DFT results

[r²SCAN+rVV10] BaTi2Se5 (No. 11): atomic volume = 24.8 A^3/atom
[r²SCAN+rVV10] CdZnSnSb2Te (No. 156): shear modulus = 19 GPa, Young's modulus of elasticity = 51 GPa
[DFT-r2SCAN] MnFeSi5 (No. 2): density = 4.54 g/cm³, energy above the lowest-energy combination of other phases = 69 meV atom⁻¹, cohesive energy per atom = 4.62 eV atom⁻¹, N(EF) = 0.29 per eV per atom
[r²SCAN+rVV10] Ca3C3I2 (No. 63): atomic volume = 22.1 A^3/atom
[DFT-HSE06] beta-manganese dioxide (No. 136): atomic volume = 9.1 A^3/atom [experimental value: volume = 9.21 Å³/atom (diffraction)]
[DFT-r2SCAN] Ga7C (No. 10): density = 5.48 g/cm³, energy above the lowest-energy combination of other phases = 53 meV atom⁻¹, cohesive energy per atom = 3.38 eV atom⁻¹, N(EF) = 0.21 per eV per atom
[r²SCAN+rVV10] TaNb2Se5 (Cm): atomic volume = 20.5 A^3/atom
[r²SCAN+rVV10] Mo2OBr2Cl4 (P-1): ΔHf = -1.22 eV atom⁻¹
[r²SCAN+rVV10] Hf3S5 (P-1): atomic volume = 20.5 A^3/atom
[DFT-r2SCAN] TaNb2C3 (No. 160): ΔHf = -0.66 eV atom⁻¹
[DFT-HSE06] Be2AlCN (No. 156): calculated band-gap energy = 2.96 eV
[r²SCAN+U] Ni2Sn3O8 (No. 166): shear modulus = 58 GPa, Young's modulus of elasticity = 147 GPa
[DFT-r2SCAN] HfMnZn2 (No. 25): maximum local magnetic moment = 3.93 μ_B, net magnetization = 0.00 T, absolute DOS spin polarization at EF = 0.00 %, energy change from FM to the most stable non-FM ordering = -36 meV per magnetic atom
[r²SCAN+U, by a search for non-collinear orders] MgMn3O4 (No. 186): net magnetisation with non-collinear spins allowed = 0.00 μB per formula unit
[r²SCAN+rVV10] Cu3SiTe (No. 13): net spin moment = 0.00 Bohr magnetons per atom
[PBEsol+DMFT at 600 K with a fixed double counting, paramagnetic] Nb2FeB2 (No. 127): DMFT bandgap Eg in the PM phase = 0.0 eV, largest DMFT instantaneous on-site magnetic moment (z component) = 2.21 μ_B, largest PM-state long-lived site magnetic moment along one axis calculated with DMFT = 1.66 μ_B
[DFT-r2SCAN] Sr4SnO5 (P21/c): ΔHf = -2.63 eV atom⁻¹
[r²SCAN+rVV10] SnSiF (No. 13): ΔHf = -1.32 eV atom⁻¹
[r²SCAN+rVV10] KTl8YTe6 (I4/m): shear modulus = 14.9 GPa, Young's modulus of elasticity = 37 GPa
[DFT-r2SCAN] V2NiH6 (Immm): shear modulus = 60 GPa, Young's modulus of elasticity = 157 GPa
[DFT-r2SCAN] Y8MnFe4Sc2GaO24 (No. 80) (remark: the magnetic order is undecided): net spin moment = 0.10 Bohr magnetons per atom
[r²SCAN+U] ZnMo2O4(001) surface (No. 227): γ_surf = 1.60 J m⁻²
[DFT-r2SCAN] Mo4Ni3Si5 (No. 38): calculated band-gap energy = 0.00 eV
[r²SCAN+rVV10] Hg5GaP2O (No. 2): density = 9.10 g/cm³, energy above the lowest-energy combination of other phases = 70 meV atom⁻¹, cohesive energy per atom = 2.26 eV atom⁻¹, N(EF) = 0.14 per eV per atom